Simulation summary

Crystal; Symmetry; Case; Functional; Remark; Calculated band gap Eg [eV]; measured
WReS3Te; P3m1, no. 156; -; HISS; -; 0.00; -
TiAg3; P63/mmc, no. 194; (0001) biaxial strain, ε = -1%; DFT-PBEsol; -; 0.00; -
ordered TiSi0.75Ge0.25; Cmmm, no. 65; -; DFT-HSE06; -; 0.00; -
SiBr3; R-3; at 4 GPa; evGW@r2SCAN; doubtful: the step to a band edge, which was taken from another method's bands, may not hold here; 6.51; -
CaZn3W4O16; P2, no. 3; -; CAM-B3LYP; -; 7.73; -
In2Al2N3As; Cmm2, no. 35; at a pressure of 3 GPa; DFT-HSE06; -; 0.00; -
InB3As2Sb2; P-4m2, no. 115; constrained to the InB3P2Sb2 lattice; DFT-HSE06; -; 0.38; -
IrSnTe; P21/c, no. 14; -; DFT-HSE06; -; 0.40; -
Ta2NbSnS8; Pmm2; on the lattice of Ta2NbVS8; TM; -; 0.00; -
LiSO3F; C2/m, no. 12; -; rVV10; -; 5.57; -
Na2BeGeSe2S2; C2; -; r2SCANh; -; 3.45; -
YInO3; Pna21; -; DFT-HSE06; -; 4.23; YInO3 (P63cm): band gap 3.8 eV (powder, diffuse reflectance edge)
Mg6S5Te; Cm, no. 8; -; vdW-DF2; -; 1.77; -
MgCd4S5; R3m; -; mBJ; -; 2.78; -
ordered In0.5Al0.5N; R-3m, no. 166; (0001) biaxial strain, ε = +3.6%; DSH; -; 2.39; In0.5Al0.5N (alloy, wurtzite, P63mc): optical gap 2.56 eV (film, sputtered on sapphire, degenerate n-type 10^20-10^21 cm-3, Burstein-Moss shifted)
Ca2Pd3Si; R-3m, no. 166; biaxially strained by +2% in the (11-20) plane, cell otherwise fixed; DFT-PBEsol; -; 0.00; -
HfTiN2O; I4mm, no. 107; biaxially strained by +1.6% in the (110) plane, cell otherwise fixed; DFT-PBEsol; -; 0.91; -
MgCd7SSe7; P3m1, no. 156; (0001) biaxial strain, ε = -1.5%; DD-PBE0; -; 1.77; -
NiAgTe; P4/nmm, no. 129; -; HISS; -; 0.00; -
CdAgScTe3; P1; -; DFT-HSE06; -; 2.03; -
LaY2Cu3O6; C2/m, no. 12; -; DFT-PBEsol; -; 2.50; -
MgNiPdAl; I4/mmm, no. 139; -; DFT-HSE06; -; 0.00; -
Cd4PbTe5; R3m, no. 160; -; DFT-HSE06; -; 1.56; -
Be3HgTe4; P-43m, no. 215; (110) biaxial strain, ε = +3%; DFT-HSE06; -; 1.59; -
PdAuAgIn2; P3m1; on the lattice of NiAuAgIn2; HISS; -; 0.00; -
Zr3In; Pm-3n, no. 223; -; DFT-HSE06; -; 0.00; -
RbP3; I4/mcm, no. 140; -; r2SCAN+D3(BJ)-ATM; -; 1.51; -
ZrSn2S6; R-3, no. 148; -; GW (G₀W₀@r2SCAN); -; 1.58; -
FrFeF6; R-3; -; HISS; -; 4.94; -
Ga2Al2As3Sb; C2, no. 5; biaxially strained by -3% in the (001) plane, cell otherwise fixed; HISS; -; 1.79; -
Cs2SnCl4Br2; I4/mmm, no. 139; -; RS-DDH; -; 5.03; -
ScHf2Cu3; P4/mmm, no. 123; -; DFT-HSE06; -; 0.00; -